Task: estimate the PBEsol result for the (11-20) face of GaAlN2 in No. 156 (slab thickness = 4.7 Å).
Answer: ionization potential (IP) 5.52 eV

Task: estimate the WC result for Sn substituting for As (site 1 of 4) in In3Al2PAs4 in Cm (1 in 12) (remark: doubtful: the moment doesn't fit the electron count, so bands are partly filled on this k-mesh).
Answer: net spin magnetization integrated over the cell 0.506 μB and max. atomic spin moment m_s 0.051 μB

Q: What does PBEsol give for the (010) surface of GeSiAs2O in Cc (6.3 Å film)?
A: The electron affinity χ is 4.25 eV.

Task: estimate the PBEsol+U result for the (100) surface of TiSiO4 in Cmmm (6.3 Å film).
Answer: electron affinity χ 4.26 eV

Q: What does PBE give for TiCrO4 in No. 65?
A: The mean atomic volume is 10.2 Å^3/atom.

Task: estimate the LDA result for the (010) surface of FeAs2 in Pnnm (11.7 Å film) (remark: doubtful).
Answer: calculated energy band gap 0.00 eV
Experiment gives bulk FeAs2 (Pnnm) a band gap of 0.22 eV (298 K).

Q: What does MACE-MPA-0 (machine-learned potential) give for TiTaAl2 in No. 47 (remark: without LO-TO splitting)?
A: The highest Γ-point phonon frequency is 297 cm-1.

Q: What does PET-MAD-S 1.6 (machine-learned potential) give for Pd2As in P-62m?
A: The mean atomic volume is 15.7 Å^3/atom.
Experiment gives Pd2As (Cmc21) a volume of 14.98 Å³/atom (diffraction).

Task: estimate the PBE result for the (100) face of α-Pt2Si (slab thickness = 9.9 Å).
Answer: density of states N(E) averaged over approximately E_F ± 0.2 eV 0.446 states/eV per atom

Task: estimate the PBEsol+D3 result for a 2D sheet of In2TeSe in No. 156 (2-layer).
Answer: calculated lowest direct bandgap 0.811 eV

Q: What does PET-OMat-S+D3(BJ) (machine-learned potential) give for a 2D sheet of Hf2SSe3 in No. 12 (3-layer)?
A: The energy of cleavage is 0.43 J/m2.

Task: estimate the rSCAN result for Te_i[0] in TiSnS3Te in No. 156 (relative to the pure elements, supercell of 24 atoms) (remark: doubtful: it includes the strain energy of another functional's geometry).
Answer: E_form 3.48 eV

Q: What does SCAN give for O3-KCrS2?
A: The max. atomic spin moment m_s is 3.027 μB.
In the lab, it shows an ordered moment of 3.04 μB (powder, for Cr, neutron diffraction).

Task: estimate the LDA result for In2GaAlO6 in No. 146.
Answer: calculated largest gap near E_F 2.010 eV and calculated gap between the highest occupied and lowest unoccupied levels 2.010 eV

Task: estimate the PBE result for ZrTiO2 in No. 150.
Answer: mean atomic volume 11.8 Å^3/atom

Task: estimate the SevenNet-l3i5+D3(BJ) (machine-learned potential) result for a 2D sheet of HfSSe in No. 160 (1 monolayer).
Answer: formation energy -1.29 eV atom⁻¹

Task: estimate the HSE06@PBE result for the (100) surface of HfO2 in P42/nmc (5.3 Å film).
Answer: electron affinity χ 1.60 eV
In experiments on HfO2 (phase not stated), the electron affinity is 2.7 eV.

Task: estimate the r2SCAN result for the (100) face of Ca4Bi2O in No. 139 (slab thickness = 11.8 Å).
Answer: WF 3.17 eV

Task: estimate the revPBE result for the (110) face of rock-salt CeS (slab thickness = 9.9 Å).
Answer: density of states N(E) averaged over approximately E_F ± 0.2 eV 3.025 states/eV per atom

Task: estimate the r2SCAN result for Se_Br in K2PdBr4 in No. 123 (1 out of 16).
Answer: calculated gap between the highest occupied and lowest unoccupied levels 0.525 eV

Task: estimate the PBEsol result for the (110) face of CdSnS2 in No. 123 (slab thickness = 5.6 Å).
Answer: density of states N(E) averaged over approximately E_F ± 0.2 eV 0.167 states/eV per atom

Task: estimate the PBE result for Na2TaNbO6 in C2.
Answer: mean atomic volume 14.0 Å^3/atom

Task: estimate the LDA result for the (100) face of ZrTiSi2 in No. 31 (slab thickness = 5.6 Å).
Answer: WF 4.15 eV

Q: What does MS2 give for BaPb3 in No. 166 (remark: doubtful: it includes the strain energy of another functional's geometry)?
A: The formation energy is -0.44 eV atom⁻¹.
In experiments on it, the formation enthalpy is -176 kJ/mol.